Computed values

When CdSbP in C2 (+1% [100] uniaxial strain) is calculated with MACE-MPA-0 (machine-learned potential), the minimum optical phonon frequency ω$_{min}$ at the Γ point (imaginary modes negative) is 36.83 cm^-1.
When SrTiN2 in P4/nmm is calculated with HSE, the calculated lowest direct bandgap is 1.919 eV. Experimentally, it has a band gap of 1.63 eV (polycrystal, optical absorption edge).
When CaCo2Ge2 in Fmmm is calculated with rev-vdW-DF2, the mean atomic volume is 16.1 Å³ per atom.
We ran PBEsol+D3(BJ) on Ba$_{2}$STe in R-3m and found that its mean atomic volume is 35.4 Å³ per atom.
We ran HSE12s on CoZn$_{3}$N in P4/mmm (+2% [001] uniaxial strain) and found that its calculated band-gap energy is 0.00 eV.
We ran HSE on SnPb$_{4}$Se$_{5}$ in R-3m and found that its calculated lowest direct bandgap is 0.531 eV.
We ran PET-OMAD-S (machine-learned potential) on ZrCaP$_{2}$ in R-3m and found that its VRH shear modulus G is 52.61 GPa, its aggregate Young's modulus Y (VRH) is 130.3 GPa, its elastic tensor component C$_{11}$ is 152.6 GPa, its elastic tensor component C$_{12}$ is 41.26 GPa, its elastic tensor component C$_{13}$ is 56.98 GPa and its elastic tensor component C$_{33}$ is 131.8 GPa.
We ran SevenNet-l3i5 (machine-learned potential) on ZnMgCsBO$_{3}$Br$_{2}$ in R3 and found that its ΔE$_{f}$ is -2.06 eV atom⁻¹.
We ran WC on B2 LaMg and found that its DOS near E$_{F}$ (about ±0.2 eV) is 1.011 states/eV per atom and its average electron speed at the Fermi level is 3.748 10⁵ m/s.
We ran GGA-PBEsol on ZnIn2SnN4 in I-4 (+4.5% shear strain between [100] and [001]) (remark: without LO-TO splitting) and found that its highest-frequency Γ mode without LO–TO splitting is 607 cm^-1.
We ran GGA-PBEsol on PtRh$_{2}$Ru in P4/mmm and found that its bulk resistivity at room temperature is 7.5 μΩ·cm.
We ran HISS+SOC on cubic SnTe (remark: doubtful: so small a gap may close between the k-points) and found that its calculated band-gap energy is 0.10 eV. In the lab, it shows a band gap of 0.18 eV.
When orthorhombic Cd3 S1 Se1 Te1 in No. 20 is calculated with r²SCAN, the directional harmonic mean hole mass ⟨1/m$_{h}$*⟩⁻¹ is 0.255 m_0, the ω$_{max}$(Γ) of the simulation cell is 262.4 cm^-1 and the mixing energy relative to Cd$_{3}$Se$_{2}$Te and Cd$_{3}$S$_{2}$Te in the I-4m2 structure is 0.500 meV atom⁻¹.
We ran SCAN on ZnPdCa$_{2}$P$_{2}$ in P-6m2 and found that its ΔE$_{f}$ is -0.98 eV atom⁻¹.
When Cu$_{3}$CoMg$_{2}$ in R-3m is calculated with r2SCAN+rVV10, the ΔE$_{f}$ is 0.06 eV atom⁻¹.
We ran HSE on ZnBr$_{3}$ in C2 (remark: doubtful) and found that its m$_{e}$* is 1.88 m_0.
When Pb$_{2}$YSbO$_{6}$ in C2/m is calculated with r²SCAN, the minimum optical phonon frequency ω$_{min}$ at the Γ point (imaginary modes negative) is -40.22 cm^-1.
When PtPdNb$_{6}$ in Pm-3 is calculated with HSE (remark: doubtful: it includes the strain energy of another functional's geometry), the ΔE$_{f}$ is -0.37 eV atom⁻¹.
When Y$_{4}$SeS$_{3}$Cl$_{4}$ in Fmm2 is calculated with rVV10, the ΔE$_{f}$ is -2.34 eV atom⁻¹.
When RbMgP in P4/nmm is calculated with BLYP, the mean atomic volume is 29.3 Å³ per atom.
When Ga$_{2}$Ag$_{2}$S$_{3}$Te in C2 is calculated with HSE, the shortest Ag–neighbor distance in the first coordination shell is 2.561 Å and the longest Ag–X distance (X = first-shell neighbor) is 2.779 Å.
When Cd$_{5}$OS$_{4}$ in I-4m2 is calculated with GGA-PBEsol (remark: doubtful), the orientationally averaged electronic relative permittivity ε$_{r}$,∞ is 6.969 and the mean long-wavelength refractive index is 2.640.
When Ga$_{2}$In$_{5}$Sb$_{7}$ in R3m is calculated with GGA-PBEsol, the mean atomic volume is 32.9 Å³ per atom.
When Ga3Bi3Te4Se2 in P-1 is calculated with HSE, the mean atomic volume is 29.6 Å³ per atom.
We ran GGA-PBEsol on Ga$_{2}$InZnLa in Imm2 and found that its mean atomic volume is 20.9 Å³ per atom.
We ran WC on OsRe in Pmma (remark: doubtful: it includes the strain energy of another functional's geometry) and found that its mixing energy relative to Re and Os in the P63/mmc structure is -94.95 meV atom⁻¹.
When Mg$_{2}$NaCsSbAs in Imm2 is calculated with PET-MAD-S 1.6 (machine-learned potential), the ΔE$_{f}$ is -0.73 eV atom⁻¹.
When BaTaNbO6 in Cm (-0.75% uniaxial strain along [001]) is calculated with HSE06+BSE, the binding energy of the first direct exciton is 1.120 eV, the first bright exciton energy E$_{X}$ is 4.407 eV and the refractive index at 589 nm including excitonic effects is 2.076.
When B4N3P in Pm is calculated with HSE, the calculated band-gap energy is 1.74 eV.
When TiTe2 in Fd-3m is calculated with HSEsol (remark: without LO-TO splitting), the highest-frequency Γ mode without LO–TO splitting is 272 cm^-1.
When ZnNiLa$_{2}$ in Amm2 (under biaxial strain of +3% in the (001) plane) is calculated with HSE, the DOS near E$_{F}$ (about ±0.2 eV) is 0.755 states/eV per atom, the average electron speed at the Fermi level is 2.647 10⁵ m/s, the elastic strain energy is 8.539 meV atom⁻¹ and the average of the two in-plane principal stresses (tension taken as positive) is 1.690 GPa.
When Sn$_{3}$Pd$_{6}$Sr$_{2}$Ba in C2/m is calculated with r²SCAN, the mean atomic volume is 24.7 Å³ per atom.